Calculated properties

SCAN+rVV10 run on AlAs2B [Pmm2], (001) in-plane biaxial strain of -1.5% finished: computed E_g (direct) = 0.460 eV
B3PW91 run on AgSTl [P-6m2] finished: computed E_g (direct) = 1.175 eV
DD-r2SCANH run on AuGaHf [F-43m] finished: computed E_g (direct) = 1.366 eV
HISS run on Ag2HgSiSe4 [I-42m], +2.25% shear strain between [110] and [001] finished: computed E_g (direct) = 1.453 eV, strain energy = 0.871 meV atom⁻¹, σ_shear = 0.463 GPa
TASK run on Ag4O3S3 [P1], +2% equibiaxial strain in (100), other strain components zero finished: computed E_g (direct) = 0.354 eV
r2SCAN run on C3GeSi [R-3m] finished: computed E_g (direct) = 0.859 eV
HSE06 run on ScZn2SbO6 [R3], +2.4% uniaxial strain along [0001] finished: computed E_g (direct) = 4.420 eV
HSE06 run on antifluorite magnesium methanide finished: computed E_g (direct) = 2.308 eV
r2SCAN run on strontium orthoplumbate (Sr2PbO4) [P2_1/m] finished: computed E_g (direct) = 2.032 eV; vs experiment: Sr2PbO4 (orthorhombic Pbam): band gap 1.75 eV (powder, 300 K, UV-Vis diffuse reflectance)
HSE06 run on AsHgP [R3m] finished: computed E_g (direct) = 1.509 eV
CAM-B3LYP run on ZnSiN2 [I-42d] finished: computed E_g (direct) = 8.011 eV
HSE06+D3 run on ordered BCl0.5Br2.5 [Pm] finished: computed E_g (direct) = 5.354 eV
B1WC run on AsAt3 [R-3], at 6 GPa finished: computed E_g (direct) = 1.933 eV
HSE06 run on potassium tantalum oxide (KTaO3) [Cmmm] finished: computed E_g (direct) = 4.290 eV; vs experiment: KTaO3 (Pm-3m): smallest direct gap 4.35 eV (single crystal, spectroscopic ellipsometry)
MVS run on ordered MgS0.2Se0.2Te0.6 [R3m], +1.6% [0001] uniaxial strain, lateral dimensions fixed finished: computed E_g (direct) = 2.803 eV
r2SCANh run on Zr3TiS8 [R-3m], at 2 GPa finished: computed E_g (direct) = 1.015 eV
rev-vdW-DF2 run on Cu3LiTe4Ti [P-43m] finished: computed E_g (direct) = 1.323 eV
MS1 run on HfMgN2 [R-3m], in the unit cell of MgTiN2 finished: computed E_g (direct) = 2.207 eV
HSE12s run on B3 zinc monoxide, +1.5% [001] uniaxial strain finished: computed E_g (direct) = 2.788 eV; vs experiment: unstrained ZnO (zinc blende, F-43m): band gap 3.27 eV
HSE06 run on AlInMgSe4 [I-4] finished: computed E_g (direct) = 2.879 eV
LDA run on AlAs7In6 [R3m], in the unit cell of In6AlP7 finished: computed E_g (direct) = 0.172 eV
HSE12s run on HfPt2S4Se2 [P-3m1], in the unit cell of HfSn2S4Se2 finished: computed E_g (direct) = 1.802 eV
HSE06 run on pyrite-type GeN2, (001) in-plane biaxial strain of +1.5% finished: computed E_g (direct) = 4.053 eV
HSE06 run on Cd2CsMg2P3 [P4mm] finished: computed E_g (direct) = 2.021 eV
evGW@r2SCAN run on CuGaSnTe4 [I-4] finished: computed E_g (direct) = 1.245 eV
GLLB-SC run on B1 aluminium nitride finished: computed E_g (direct) = 8.007 eV; vs experiment: AlN (F-43m): smallest direct gap 5.93 eV (film, spectroscopic ellipsometry)
HSE06 run on ordered In0.4Al0.6As [I-4m2] finished: computed E_g (direct) = 1.687 eV
r2SCAN run on RaSrSeTe [R3m] finished: computed E_g (direct) = 2.654 eV
rSCAN run on Br4CdCl2IrRb [C2], (100) in-plane biaxial strain of +2.4% finished: computed E_g (direct) = 2.262 eV
LDA run on FH2K2Rb [I4/mmm], +1.5% equibiaxial strain in (001), other strain components zero finished: computed E_g (direct) = 3.416 eV
DD-r2SCANH run on Sr4SeS2Te [Pmmm], on the lattice of Ba4SeS2Te finished: computed E_g (direct) = 4.013 eV
LDA run on Al2BeTe4 [I-4] finished: computed E_g (direct) = 1.542 eV